SnZnO₂ (P4mm, #99) by HSE06@PBE -> calculated energy band gap 2.2 eV
SnGeO4 (Cmmm), +3% uniaxial strain along [001], other dimensions held by GGA-PBEsol -> average nearest-neighbor distance 1.952 angstrom, distance from tin to the closest atom in its first coordination shell 2.060 angstrom, largest Sn–ligand distance in the first coordination shell 2.079 angstrom
Pb₄S₂SeTe (Pm, #6), +2.25% biaxial strain parallel to (100) by PBE0@PBE -> calculated minimum direct energy gap 1.492 eV
PbSnNCl (R3m, #160) by r2SCAN+D3(BJ) -> calculated energy band gap 0.0 eV
In3GaSe3S, sheet, +0.75% biaxial strain in its plane by DFT-LDA -> ionization potential 6.1 eV
RuCo₃N (C2, #5) by GGA-PBEsol -> electronic DOS in a window of about ±0.2 eV centered on the Fermi energy 1.291 states/eV per atom, spin polarisation in the vicinity of the Fermi level -52.24 %, maximum atom-resolved spin moment 1.501 μ_B
HfTiCN (P3m1, #156) by WC -> calculated energy band gap 0.0 eV
Mg2STe (Cm) by GGA-PBEsol -> volume 27 Å³ per atom
Cd2SeTe (R3m) by GGA-PBE -> volume 33 Å³ per atom
Ti3GeO8 (P3m1) by PBE+U (remark: doubtful) -> hole effective mass mh* harmonically averaged over directions 1.443 m_0
CaTiO₃ (P4mm, #99) by GW (G0W0 from PBE) -> calculated minimum direct energy gap 4.652 eV [observed: CaTiO3 (orthorhombic perovskite, Pnma): smallest direct gap = 3.5 eV (Gamma-Gamma, approximate)]
Hg₃ZnSSe₃ (R3m, #160) by GGA-PBE (remark: without LO-TO splitting) -> highest optical phonon frequency at Γ 252 1/cm
Mg₃ZnO₄ (C2/m, #12), ordering with C2/m symmetry, 42% of pairs unlike by GGA-PBE -> cell length a 10.01 angstrom, unit-cell parameter b 3.022 angstrom, lattice constant c 5.228 angstrom, mass density 4.314 g/cm³, average nearest-neighbor distance 2.126 angstrom
BiSbSeTe₂, 2D form, uniaxially strained in-plane by +1.6%, normal to a shortest lattice vector by RPBE+D3 (remark: doubtful) -> hole effective mass mh* harmonically averaged over directions 0.544 m_0
Cd₃SO₆ (P2₁/m, #11) by DFT-LDA -> volume 13 Å³ per atom
Cr₂CoAl (F4̄3m, #216) by PW91 (remark: doubtful) -> calculated energy band gap 0.0 eV
rock-salt RbCl (Fm-3m) by r²SCAN -> volume 36 Å³ per atom [observed: volume = 35.63 Å³/atom (diffraction)]
InGaO₃ (Cm, #8), +0.8% uniaxial deformation along [001] by HSE06@PBE -> calculated minimum direct energy gap 2.843 eV [observed: unstrained InGaO3 (β-Ga2O3 type, C2/m): band gap = 3.3 eV (approximate)]
Ba₂ZrTiO₆ (P4mm, #99), -3.6% biaxial strain parallel to (001) by GGA-PBE -> cell length a 4.002 angstrom, lattice constant c 8.949 angstrom, mass density 5.905 g/cm³, average nearest-neighbor distance 2.127 angstrom, distance from zirconium to the closest atom in its first coordination shell 2.000 angstrom, largest Zr–ligand distance in the first coordination shell 2.685 angstrom
Si5GeP8 (Pm) by PET-OMat-S (machine-learned potential) -> formation energy per atom 0.1 eV per atom
ScGeSbTe₄ (R3m, #160), +2% biaxial strain parallel to (0001) by DFT-LDA (remark: doubtful: the gap is so narrow that the bands may be crossed or inverted) -> calculated minimum direct energy gap 0.315 eV
CrAu₄ (I4/m, #87), +1% [100] uniaxial strain, lateral dimensions fixed by GGA-PBEsol -> magnetization M 0.8 μB per atom
BiPb₂TaO₆ (Amm2, #38) by GGA-PBE -> mass density 8.281 g/cm³, average nearest-neighbor distance 2.072 angstrom, cell length a 8.084 angstrom, unit-cell parameter b 6.390 angstrom, lattice constant c 6.989 angstrom, ⟨dNN⟩ (Bi site, 6-fold coordination) 2.394 angstrom
HfTi₃N₄ (P4/mmm, #123), -1% biaxial strain parallel to (001) by GGA-PBE -> volume 10 Å³ per atom
Mg₅ZnO₆ (Cmmm, #65), at 12 gigapascals by HSE06@PBE -> calculated minimum direct energy gap 6.258 eV
PbTiO3 (Amm2), on the lattice of BaTiO3 by MS2 -> calculated energy band gap 2.0 eV
NbZr3C2Ge2 (Cmm2) by r²SCAN -> formation energy per atom -0.2 eV per atom
CdZnO₂ (P4̄m2, #115), -0.5% biaxial strain parallel to (100) by r²SCAN -> calculated minimum direct energy gap 0.369 eV
Cd₂MgSe₃ (P3m1, #156), +3% uniaxial deformation along [11̄00] by GGA-PBEsol -> volume 28 Å³ per atom
AlIn2GaO6 (R3) by GGA-PBE -> cell length a 5.287 angstrom, lattice constant c 13.93 angstrom, mass density 6.239 g/cm³, average nearest-neighbor distance 1.995 angstrom, distance from indium to the closest atom in its first coordination shell 2.102 angstrom, largest In–ligand distance in the first coordination shell 2.312 angstrom
Cu₆Al₅ (C2/c, #15) by PET-OMAD-S (machine-learned potential) (remark: without LO-TO splitting) -> highest optical phonon frequency at Γ 351 1/cm
GaSb (P4/mmm, #123), at 1.5 gigapascals by revPBE+SOC -> electronic DOS in a window of about ±0.2 eV centered on the Fermi energy 0.453 states/eV per atom